Relaxed structures from a DFT study of ZnO (P63mc) with H on 1.39% of the O sites (5.9×10²⁰ cm⁻³); periodic array of neutral dopants, at the undoped r2SCAN lattice

They can include metastable forms, forms that only their symmetry keeps from distorting, and reference structures, such as a clean host or a free molecule. Many lattices were held, and may come from another functional.

A doped cell (1 H, 71 O and 72 Zn atoms), relaxed in r2SCAN on the undoped crystal's lattice:
144
Lattice="-9.7064 -5.604 0 -9.7064 5.604 0 0 0 -15.6349" pbc="T T T"
Zn -9.706 -3.739 -15.627
Zn -4.852 -0.931 -15.627
Zn -1.619 -0.935 -15.574
Zn -12.939 1.868 -15.627
Zn -9.71 1.869 -15.626
Zn -3.237 1.864 -15.626
Zn -8.091 4.672 -15.627
O -9.713 -3.741 -13.657
O -6.471 -3.736 -13.667
O -14.56 -0.934 -13.67
O -11.324 -0.933 -13.664
O -8.089 -0.934 -13.67
O -4.845 -0.937 -13.657
O -12.941 1.876 -13.657
O -9.708 1.876 -13.657
O -6.47 1.867 -13.664
O -3.229 1.863 -13.657
O -8.096 4.667 -13.657
O -1.618 -0.934 -13.623
Zn -11.324 -4.665 -12.998
Zn -8.087 -4.669 -13.032
Zn -12.943 -1.867 -13.035
Zn -9.706 -1.867 -13.035
Zn -6.472 -1.868 -13.036
Zn -3.239 -1.87 -12.998
Zn -14.56 0.933 -13.036
Zn -11.324 0.932 -13.03
Zn -8.089 0.933 -13.035
Zn -4.855 0.935 -13.03
Zn -9.702 3.734 -12.998
Zn -6.47 3.736 -13.035
O -8.087 -4.669 -11.055
O -12.942 -1.869 -11.057
O -9.706 -1.868 -11.058
O -6.471 -1.867 -11.059
O -14.559 0.933 -11.059
O -11.324 0.932 -11.052
O -8.09 0.934 -11.057
O -4.855 0.936 -11.052
O -6.471 3.737 -11.058
O -3.232 -1.866 -11.021
O -1.617 0.93 -11.021
O -9.71 3.738 -11.021
Zn -9.698 -3.731 -10.426
Zn -6.467 -3.734 -10.433
Zn -17.786 -0.929 -10.426
Zn -14.559 -0.934 -10.434
Zn -11.324 -0.939 -10.431
Zn -8.089 -0.934 -10.434
Zn -4.862 -0.929 -10.426
Zn -1.618 -0.934 -10.387
Zn -12.942 1.858 -10.426
Zn -9.706 1.859 -10.425
Zn -6.475 1.87 -10.431
Zn -3.243 1.873 -10.425
O -6.467 -3.734 -8.451
O -14.56 -0.935 -8.452
O -8.089 -0.934 -8.452
O -9.699 -3.731 -8.442
O -17.787 -0.93 -8.442
O -11.324 -0.938 -8.449
O -4.862 -0.93 -8.442
O -1.618 -0.934 -8.382
O -12.943 1.859 -8.442
O -9.706 1.859 -8.44
O -6.475 1.87 -8.449
O -3.243 1.873 -8.44
Zn -8.08 -4.665 -7.826
Zn -11.324 -4.635 -7.845
Zn -16.169 -1.87 -7.825
Zn -12.945 -1.86 -7.824
Zn -9.704 -1.86 -7.825
Zn -6.48 -1.87 -7.826
Zn -3.266 -1.886 -7.846
Zn -14.566 0.927 -7.826
Zn -11.324 0.924 -7.826
Zn -8.083 0.928 -7.824
Zn -4.862 0.939 -7.826
Zn -9.676 3.719 -7.845
O -11.324 -4.659 -5.824
O -8.087 -4.669 -5.842
O -12.943 -1.869 -5.84
O -9.706 -1.868 -5.84
O -6.472 -1.867 -5.842
O -3.246 -1.874 -5.824
O -14.56 0.933 -5.842
O -11.324 0.931 -5.841
O -8.09 0.934 -5.84
O -4.856 0.936 -5.841
O -9.696 3.731 -5.824
O -6.471 3.736 -5.84
Zn -1.618 -0.934 -5.509
Zn -9.688 -3.725 -5.218
Zn -6.467 -3.734 -5.22
Zn -17.777 -0.924 -5.218
Zn -14.56 -0.935 -5.218
Zn -11.325 -0.939 -5.219
Zn -8.089 -0.934 -5.218
Zn -4.873 -0.924 -5.22
Zn -12.943 1.846 -5.22
Zn -9.707 1.847 -5.218
Zn -6.476 1.87 -5.219
Zn -3.254 1.878 -5.218
O -9.725 -3.777 -3.235
O -6.46 -3.73 -3.24
O -14.56 -0.936 -3.236
O -11.325 -0.946 -3.238
O -8.091 -0.933 -3.236
O -4.811 -0.93 -3.237
O -3.217 1.825 -3.235
O -12.917 1.903 -3.237
O -9.735 1.906 -3.235
O -6.482 1.873 -3.238
O -8.134 4.674 -3.235
H -1.614 -0.932 -3.076
Zn -8.07 -4.659 -2.599
Zn -12.945 -1.885 -2.61
Zn -9.706 -1.884 -2.61
Zn -6.461 -1.858 -2.612
Zn -3.243 -1.873 -2.586
Zn -14.546 0.937 -2.612
Zn -11.325 0.912 -2.598
Zn -8.105 0.94 -2.61
Zn -4.873 0.944 -2.598
Zn -1.617 0.928 -2.588
Zn -9.711 3.74 -2.588
Zn -6.484 3.744 -2.61
O -8.088 -4.67 -0.631
O -12.941 -1.879 -0.638
O -9.708 -1.878 -0.638
O -6.462 -1.863 -0.64
O -3.216 -1.857 -0.642
O -14.551 0.939 -0.64
O -11.325 0.934 -0.63
O -8.098 0.94 -0.638
O -4.854 0.934 -0.63
O -1.618 0.91 -0.642
O -9.728 3.748 -0.642
O -6.48 3.74 -0.638
Zn -6.466 -3.733 -0.005
Zn -14.56 -0.934 -0.011
Zn -11.325 -0.94 -0.002
Zn -8.089 -0.934 -0.011
Zn -6.476 1.87 -0.002
